Calculations on a sheet of Mo2ReS5Se [Cm] (1 layer) with PBE+D3(BJ) yield a nearest-neighbor distance averaged over all atoms of 2.395 angstrom, a thickness between the outermost atoms of 3.261 angstrom, a length of lattice vector a of 3.155 angstrom and a b-axis length of 16.71 angstrom.
Calculations on the (100) surface of HgSO4 [Pmn21] (13.1 Å film) with r2SCAN yield a surface energy of 0.39 J/m².
Calculations on a neutral H vacancy in a sheet of ZnH2O2 (35-atom cell) with HSE06@PBE (remark: doubtful) yield a valence band maximum below the vacuum level of 5.37 eV.
Calculations on the (11$\bar{2}$0) surface plane of Y$_2$La [P$\bar{6}$m2] (3.6 Å thick) with PBEsol yield a nearest-neighbor distance averaged over all atoms of 3.393 angstrom, a z$_{max}$ − z$_{min}$ of the slab's atomic positions of 1.913 angstrom and a closest atom–atom distance of 3.358 angstrom.
Calculations on the (100) surface plane of β-Ga$_2$O$_3$ [C2/m] (6.0 Å thick) with PBE yield a calculated E$_g$ of 2.29 eV. Experiment gives bulk Ga2O3 (β, C2/m) an optical gap of 4.7 eV (single crystal, (100) face, UV transmission).
Calculations on a free-standing 2D crystal of ordered W$_{0.5}$Mo$_{0.5}$O$_3$ [Pm] (layer count 2) with PBEsol (remark: doubtful) yield a valence band maximum below the vacuum level of 7.44 eV.
Calculations on Zn$_{Ga}$ in CuAu-I ordered In$_{0.5}$Ga$_{0.5}$As [P$\bar{4}$m2] (1 out of 8) with PBEsol yield a length of lattice vector a of 4.145 angstrom, a c-axis lattice parameter of 5.901 angstrom, a mean dopant–neighbour distance over the 4 closest atoms of 2.452 angstrom and a ΔV$_{atom}$/V$_{atom}$ of -0.535 %.
With PBEsol, we obtain for the (001) surface of LiMgN [Pnma] (5.0 Å film) a surface energy of 1.85 J/m².
Calculations on neutral V$_{Ti}$ (site 1 of 3) in ordered Hf$_{0.5}$Ti$_{2.5}$WC$_4$ [C2/m] (32-atom host supercell) with r2SCAN yield a density of states N(E) averaged over approximately E$_F$ ± 0.4 eV of 0.263 states/eV per atom.
With MS2, we obtain for a sheet of InS a calculated E$_g$ of 2.31 eV.
Calculations on the (010) surface plane of NiPdSi$_2$ [P2$_1$/m] (5.1 Å thick) with PBEsol yield a nearest-neighbor distance averaged over all atoms of 2.268 angstrom, a z$_{max}$ − z$_{min}$ of the slab's atomic positions of 3.373 angstrom and a closest atom–atom distance of 2.203 angstrom.
Calculations on O$_{N}$ in MoN [P6$_3$/mmc] (25% O doping) with BLYP yield a density of states N(E) averaged over approximately E$_F$ ± 0.4 eV of 0.595 states/eV per atom.
With LDA, we obtain for the (0001) surface plane of α-quartz SiO$_2$ (9.1 Å thick) a valence band maximum below the vacuum level of 8.38 eV. Experiment gives SiO2 (amorphous) an ionisation energy of 9.4 eV.
Calculations on the (11-20) surface of BaSrNF [R3m] (3.8 Å film) with HSE06@PBE yield a calculated E$_g$ (direct) of 1.317 eV.
With PBE, we obtain for a (110) film of MnNi2 (about 8 Å thick, with Li for the outermost Ni) a vacuum work function of 3.47 eV.
Calculations on the (10$\bar{1}$0) surface plane of MoTaN$_2$ [P$\bar{3}$m1] (7.4 Å thick) with PBE yield a density of states N(E) averaged over approximately E$_F$ ± 0.2 eV of 0.386 states/eV per atom.
Calculations on the (11$\bar{2}$0) surface plane of MoSnSrO$_6$ [P312] (5.3 Å thick) with HSE06@PBE yield a calculated E$_g$ of 3.47 eV.
Calculations on a free-standing 2D crystal of SnTaSe$_4$ [P2/m] (layer count 2) with rev-vdW-DF2 yield a nearest-neighbor distance averaged over all atoms of 2.610 angstrom, a thickness between the outermost atoms of 9.206 angstrom and an average interlayer spacing of 6.034 angstrom.
Calculations on ZnMg$_4$CdSe$_6$ [P3m1] with r2SCAN+D4 yield a reciprocal of the direction-averaged inverse hole effective mass of 0.540 m_0 and a formation energy referenced to the P3m1 phases of CdZn$_5$Se$_6$ and CdMg$_5$Se$_6$ of 8.675 meV/atom.
Calculations on the (010) surface of IrPtSi2 [P21/m] (8.9 Å film) with PBE yield a nearest-neighbor distance averaged over all atoms of 2.375 angstrom, a z$_{max}$ − z$_{min}$ of the slab's atomic positions of 7.086 angstrom and a closest atom–atom distance of 2.321 angstrom.
Calculations on the (11-20) surface of Ga2CS [R3m] (10.5 Å film) with revPBE+D3(BJ) yield an E$_{vac}$ − E$_{CBM}$ of 3.87 eV.
With PBEsol, we obtain for C$_{B}$ in orthorhombic OsB$_2$ (25% C doping) a density of states N(E) averaged over approximately E$_F$ ± 0.4 eV of 0.201 states/eV per atom.
Calculations on ScYSi$_3$N$_4$O$_3$ [Cmm2] with PBEsol yield an electron effective mass of 1.05 m_0.
With LDA, we obtain for ordered Sb$_2$Se$_{0.5}$Te$_{2.5}$ [P2/m] a calculated E$_g$ of 0.00 eV.
With Stillinger-Weber (force field), we obtain for the (010) surface plane of Zn$_3$Hg$_2$CdSe$_6$ [Cm] (19.0 Å thick) a surface energy of 0.69 J/m².
With r2SCAN, we obtain for neutral Se$_{i}$ in clausthalite (PbSe) (32-atom host supercell) a maximum displacement of a host atom from its unrelaxed position of 0.577 angstrom.
With PBEsol, we obtain for ordered W$_{0.5}$Mo$_{0.5}$N [P3m1] a volume per atom of 11.6 Å³/atom.
With r2SCAN, we obtain for the (110) surface plane of Hf$_5$CN$_4$ [I4/m] (10.2 Å thick) a density of states N(E) averaged over approximately E$_F$ ± 0.2 eV of 0.308 states/eV per atom.
With PET-OMAD-S+D3(BJ) (machine-learned potential), we obtain for a free-standing 2D crystal of As$_2$Se$_3$ [R$\bar{3}$m] (layer count 2) a cleavage energy E$_{cl}$ of 0.71 J/m².
With PBEsol, we obtain for the (001) surface plane of tetragonal WSi$_2$ [I4/mmm] (15.7 Å thick) a density of states N(E) averaged over approximately E$_F$ ± 0.2 eV of 0.370 states/eV per atom.
With HSEsol, we obtain for ordered W$_{0.5}$Mo$_{0.5}$SSe [P3m1] a calculated largest gap near E$_F$ of 1.132 eV and a calculated E$_{LUMO}$ − E$_{HOMO}$ of 1.132 eV. As measured, W0.5Mo0.5SSe (alloy, P63/mmc) has an optical gap of 1.74 eV (nanostructure, UV-Vis absorbance).
With LDA, we obtain for CsTlSnCl6 [F-43m] (remark: doubtful: it includes the strain energy of another functional's geometry) a formation energy referenced to the Fm$\bar{3}$m phases of Tl$_2$SnCl$_6$ and Cs$_2$SnCl$_6$ of 6.293 meV/atom.